Simulation summary

crystal, space group, system, theory, remark, result, measured
wurtzstannite copper zinc germanium sulfide, -, -, SCAN, -, calculated direct band gap 0.887 eV, "smallest direct gap = 2.38 eV (300 K, electrolyte electroreflectance)"
Pt2 Rh1 Ru5, P3m1, +0.75% uniaxial strain along [11-20], r2SCAN, -, cell parameter a 2.724 Å; c lattice constant 17.49 Å; density 14.68 g/cm³; nearest-neighbor distance averaged over all atoms 2.634 Å; minimum first-shell coordination distance d_min of Rh 2.680 Å; maximum first-shell bond length around rhodium 2.744 Å, -
Cu7 Ge1, Fm-3m, -, PET-OMat-S (machine-learned potential), -, ΔEf 0.00 eV per atom, -
Cu1 F1 Se1 Sr1, P4/nmm, on the lattice of SrCuSF, HSEsol, -, effective mass of electrons 0.30 m₀, -
φ-AgIn2, -, +0.5% uniaxial strain along [110], HSE06, -, mean density of states in a window of roughly ±0.2 eV centred on EF 0.325 states/eV per atom, -
Mg2 O1 Sc6, Fm-3m, -, AM05, doubtful: it includes the strain energy of another functional's geometry, ΔEf -0.68 eV per atom, -
Ag1 Co4 Sn5, P4/mmm, -, PBEsol, -, volume 16.3 Å³ per atom, -
Cs1 Cu1 Rb4 Sb2, R-3m, +0.75% shear strain between [0001] and [1-100], HSE06, -, nearest-neighbor distance averaged over all atoms 3.287 Å; minimum first-shell coordination distance d_min of Cu 2.510 Å; maximum first-shell bond length around copper 2.510 Å, -
selenium dioxide (SeO2), Pmc21, at 4 GPa, HSE06+D3, -, calculated direct band gap 5.555 eV, -
YRu, P63/mmc, -, r2SCAN, -, ΔEf -0.30 eV per atom, -
Se1 Te7 W4, Pm, "+2.4% uniaxial strain along [100], other dimensions held", LDA, -, directional harmonic mean hole mass ⟨1/mh*⟩⁻¹ 1.167 m₀, -
Ag2 Co1 S4 Sn1, I-4, -0.5% biaxial strain in the (001) plane, AK13, -, largest on-site spin moment 2.415 μ_B, -